Calculated properties

crystal & space group & case & functional & remark & result \\
\hline
Ga$_2$MgZr & #123 & (111)-oriented surface & r2SCAN & - & surface energy 1.23 J/m2 \\
N$_{12}$PtTa$_{11}$ & #155 & (01$\bar{1}$2)-oriented surface & r2SCAN & - & work function 4.44 eV \\
Co$_2$Lu$_3$Si$_3$ & #63 & (010)-oriented surface & r2SCAN & - & work function 3.08 eV \\
CdMgTe$_2$ & #115 & tellurium-site antimony & r²SCAN+rVV10, against HSE06's band edges & - & defect's deepest level, from the nearer band edge 0.91 eV; dopant acceptor level above the valence-band top 0.91 eV \\
Ni5O8 & R-3m & (0001) surface & r²SCAN+U+rVV10 & - & ionization potential 5.07 eV \\
La3CuN3 & P4/mmm & (210) surface & r2SCAN & - & work function 2.18 eV \\
Sb$_2$Ti & #140 & - & r²SCAN+rVV10 & - & shear modulus 58 GPa; Young's modulus 145 GPa \\
AsGeNi$_5$ & #185 & - & r2SCAN & - & magnetic moment 0.00 μB/atom \\
CCsN$_5$O$_2$ & #15 & - & r2SCAN & - & density 2.90 g/cm³; energy above competing phases 614 meV/atom; cohesive energy 4.36 eV/atom \\
Rb4Zn3F10 & I4/mmm & - & a hybrid's calculation of manganese's light (HSE06 ΔSCF on r²SCAN+U's structure, scaled to measurement) & - & energy of Mn²⁺'s emission 2.199 eV \\
HfNZr$_4$ & #194 & (0001)-oriented surface & r2SCAN & - & surface energy 1.86 J/m2 \\
YAsTe & Pnma & - & HSE06 & - & calculated least direct gap 0.59 eV \\
CuNbO$_3$ & #12 & (111)-oriented surface & r2SCAN & perhaps lowered by a distortion & surface energy 0.62 J/m2 \\
cubic BaO$_3$V & - & - & r2SCAN & - & formation energy -2.96 eV/atom \\
N$_{12}$PdTa$_{11}$ & #155 & treated as non-magnetic & r2SCAN & - & volume 10.8 Å³/atom \\
Zn5Se4S & I-4 & (120) surface, against: water & band alignment in G0W0 (on r²SCAN's bands) & - & ionisation energy by G0W0 6.94 eV; electron affinity by G0W0 4.04 eV; margin for making hydrogen at pH 7 by G0W0 -0.01 eV; margin for making oxygen at pH 7 by G0W0 1.69 eV; limiting margin for splitting neutral water by G0W0 at the most stable face -0.01 eV \\
Al$_2$Ge$_2$O$_7$ & #15 & - & HSE06 & - & calculated band gap 5.62 eV \\
K2Si4O9 & P-1 & - & r²SCAN (on a learned potential's structures, which DFT didn't relax again where its forces were small, with any size correction from that potential's own relaxations) & - & migration barrier for interstitial Cu along the easiest path 0.841 eV \\
Co3Ru4 & R-3m & - & r2SCAN & - & density 10.40 g/cm³; energy above competing phases 328 meV/atom; cohesive energy 5.30 eV/atom; states at Fermi level 0.93 per eV per atom \\
Al$_5$Co$_2$Ti & #139 & - & r2SCAN & - & density 4.62 g/cm³; energy above competing phases 19 meV/atom; cohesive energy 4.48 eV/atom; states at Fermi level 0.47 per eV per atom \\
CuS$_2$Tm & #62 & - & DD-r²SCANH & 4f levels left out & excess of the least direct gap over the band gap by DD-r2SCANH 0.08 eV \\
Al$_5$Ca$_2$Rh$_3$ & #72 & - & r2SCAN & - & magnetic moment 0.00 μB/atom \\
La4AsTe3 & Cmmm & - & r2SCAN & - & formation energy -1.87 eV/atom \\
Ho3GaO6 & Cmc21 & - & r2SCAN & - & bulk modulus 160 GPa \\